Simulation summary

Crystal & Space group & Case & experimental value & Method & Remark & Top optical phonon [cm-1] \\
\hline
HfZrZnIn & P4mm & on the lattice of HfTiZnIn & - & r²SCAN & without LO-TO splitting & 224 \\
trigonal K$_3$LuTa$_2$O$_8$ & P$\bar{3}$m1 & with the lattice vectors of K$_3$LuV$_2$O$_8$ & - & PBEsol & without LO-TO splitting & 938 \\
tetragonal Ba$_2$Sr$_2$P$_2$O & I4/mmm & - & - & PBEsol & without LO-TO splitting & 342 \\
cubic perovskite MgTlF$_3$ & - & pressurized to 2 GPa & - & r²SCAN & without LO-TO splitting & 415 \\
SnPt3S8 & C2/m & on the lattice of SnPt3Se8 & - & rVV10 & without LO-TO splitting & 291 \\
Pd9InSb2 & P-3m1 & on the lattice of Ni9InSb2 & - & PBEsol & without LO-TO splitting & 343 \\
rhombohedral Sc$_2$SbAsO$_6$ & R3m & -1.6% biaxial strain parallel to (10$\bar{1}$0) & - & r²SCAN & without LO-TO splitting & 772 \\
hexagonal NbNi$_2$ & P6/mmm & with the lattice vectors of MoNi$_2$ & - & r²SCAN & without LO-TO splitting & 301 \\
trigonal Cd$_2$Pb$_2$SSe$_3$ & P3m1 & - & - & LDA & without LO-TO splitting & 231 \\
orthorhombic HfTi$_2$IrAu$_2$Al$_3$ & Amm2 & - & - & PBEsol & without LO-TO splitting & 391 \\
trigonal CsRb$_3$K$_2$As$_2$ & P3m1 & -2% axial strain in the [0001] direction & - & SevenNet-0 (machine-learned potential) & without LO-TO splitting & 100 \\
cubic NbN (niobium(III) nitride) & Pm$\bar{3}$m & - & - & optB88-vdW & without LO-TO splitting & 493 \\
rhombohedral BaSrCuGa & R3m & - & - & PET-MAD-S 1.6 (machine-learned potential) & without LO-TO splitting & 162 \\
tetragonal CuAlI$_4$ & I$\bar{4}$ & - & - & PET-OMAD-S+D3(BJ) (machine-learned potential) & without LO-TO splitting & 322 \\
Cu2PbTe3 & Imm2 & - & - & LDA & without LO-TO splitting & 196 \\
tetragonal AuBiF$_4$ & I4$_1$/amd & - & - & r2SCAN+D4 & without LO-TO splitting & 410 \\
Li5HF4 & R-3m & +3% biaxial strain in the (0001) plane, other dimensions held & - & PBEsol & without LO-TO splitting & 1031 \\
monoclinic Bi$_3$AsS$_3$Te$_3$ & Pm & - & - & rVV10 & without LO-TO splitting & 218 \\
cubic CaO$_2$ (calcium dioxide) & Pa$\bar{3}$ & - & - & PBEsol & without LO-TO splitting & 900 \\
Co2Fe & C2/c & +2.4% uniaxial strain along [010] & - & SevenNet-0 (machine-learned potential) & without LO-TO splitting & 246 \\
rhombohedral Ga$_3$AlP$_2$Sb$_2$ & R3m & - & - & r²SCAN & without LO-TO splitting & 431 \\
trigonal GaAl$_5$P$_5$Sb & P3m1 & - & - & r²SCAN & without LO-TO splitting & 473 \\
orthorhombic AgBC$_4$P$_2$N$_2$ & Cmm2 & - & - & r²SCAN & without LO-TO splitting & 2308 \\
rhombohedral Sc$_2$GeS$_4$ & R$\bar{3}$m & - & - & PET-OMat-S+D3(BJ) (machine-learned potential) & without LO-TO splitting & 377 \\
Sr4In6O12Te & I-43m & - & - & HSE06 & without LO-TO splitting & 684 \\
hexagonal LiO & P63/mmc & - & highest zone-centre phonon 790 cm⁻¹ (powder, Raman) & r²SCAN & without LO-TO splitting & 836 \\
monoclinic RbTaSBr$_4$ & C2 & - & - & optB88-vdW & without LO-TO splitting & 489 \\
orthorhombic Cu$_2$CdSnS$_2$Te$_2$ & Fmm2 & pressurized to 2 GPa & - & PBEsol & without LO-TO splitting & 301 \\
NiB & Cmcm & -3% uniaxial strain along [010] & - & PBEsol & without LO-TO splitting & 802 \\
hexagonal WC & P-6m2 & - & - & MACE-MPA-0 (machine-learned potential) & without LO-TO splitting & 614 \\
orthorhombic ZrMo$_2$O$_8$ (zirconium(IV) molybdate) & Pmn2$_1$ & -2% axial strain in the [001] direction & - & r²SCAN & without LO-TO splitting & 1017 \\
tetragonal TaNi$_2$Si$_2$ & I4/mmm & - & - & r²SCAN & without LO-TO splitting & 565 \\